DFT results

- hexagonal TiNbAlC in P6_3mc, #186: r2SCAN meta-GGA V/N 14.2 Å³/atom
- rhombohedral Ba2CoB2O6 in R-3m, #166: MACE-MPA-0 (machine-learned potential) V/N 13.2 Å³/atom
- tetragonal InAl4NSb4 in I-4, #82, at a pressure of 1 GPa: BLYP+D3 V/N 25.4 Å³/atom
- monoclinic Al7N2P2As3 in Cm, #8: r2SCAN meta-GGA V/N 17.8 Å³/atom
- trigonal RhAgNiAl5 in P3m1, #156, at a pressure of 2 GPa: PET-OMat-S (machine-learned potential) V/N 15.2 Å³/atom
- ScIn2SiS2 in C2/c, at 2 GPa: BEEF-vdW V/N 22.2 Å³/atom
- trigonal ScAl6GaN8 in P3m1, #156, under uniaxial strain of +2.4% in the [0001] direction: DFT (PBEsol) V/N 11.2 Å³/atom
- Ga2Se3 in R-3: r2SCAN meta-GGA V/N 22.1 Å³/atom [measured: Ga2Se3 (Cc): volume = 24.56 Å³/atom (diffraction)]
- BaPb2P2O8 in R3m: HSE06 hybrid DFT V/N 14.3 Å³/atom
- monoclinic HfZr3Se12 in Cm, #8: rVV10 V/N 24.7 Å³/atom
- orthorhombic ScNbZr2Ti4As4 in Amm2, #38: MACE-MPA-0 (machine-learned potential) V/N 17.2 Å³/atom
- tetragonal NbRu8 in I4/mmm, #139: SevenNet-0 (machine-learned potential) V/N 14.6 Å³/atom
- cubic CoAg3 in Pm-3m, #221: optB88-vdW V/N 16.3 Å³/atom
- hexagonal NiCuIn2 in P-6m2, #187: r2SCAN meta-GGA V/N 16.8 Å³/atom
- 21H-SiC in P3m1, +1.5% biaxial strain in the (0001) plane: PET-OMAD-S (machine-learned potential) V/N 10.6 Å³/atom [measured: unstrained SiC (24-layer polytype, R3m): volume = 10.37 Å³/atom (diffraction)]
- cubic LaMn7O12 in Im-3, #204, at a pressure of 6 GPa: r2SCAN meta-GGA V/N 10.1 Å³/atom